Calculated properties

formula	symmetry	system	method	remark	result	experiment
4H diamond (C)	P63/mmc	-	DFT (r2SCAN)	-	bulk modulus 451 GPa	C (diamond, Fd-3m): bulk modulus 442 GPa (ultrasonic measurement)
O$_6$PbSrTi$_2$	P4/mmm, No. 123	at 10 GPa	DFT (PBE)	doubtful	mean electron mass 0.61 m_e	-
Sn2SbAuSe5	P3m1	-	DFT (PBE)	-	calculated band gap 0.00 eV	-
Hf2TiS6	-	sheet, -1.5% biaxial strain in its plane	DFT (PBEsol)	-	energy relative to the unstrained cell 5.708 meV/atom; mean in-plane stress, positive in tension -1.594 N/m	-
Br$_4$Ti	C2/c, No. 15	-	r2SCAN+D3(BJ)	-	shortest distance from Ti to its first shell of neighbours 2.343 Å; longest distance from Ti to its first shell of neighbours 2.726 Å	-
AlAsNi$_2$	Pmc2$_1$, No. 26	-	PW91	-	volume 13.7 Å³/atom	-
SnSe2	I-42d	-	DFT (PBEsol)	without LO-TO splitting	top optical phonon 237 cm-1	-
FeGe$_2$LaMn	I-4m2, No. 119	uniaxially strained by +3% along [110]	DFT (PBE)	doubtful	mean transverse strain -0.575 %	-
Lu$_4$O$_{12}$Ti$_3$	R-3, No. 148	-	DFT (r2SCAN)	-	mean electron mass 1.45 m_e	-
Br$_2$CoRhS$_2$	-	isolated sheet	revPBE	doubtful	work function 5.78 eV	-
CdO$_4$Sc$_2$	Fd-3m, No. 227	-	MACE-MPA-0 (machine-learned potential)	-	lowest optical phonon at the zone centre (negative if imaginary) 113.7 cm⁻¹	-
GdHgPb	P6$_3$/mmc, No. 194	-	DFT (PBE)	-	net moment 2.39 μB/atom	-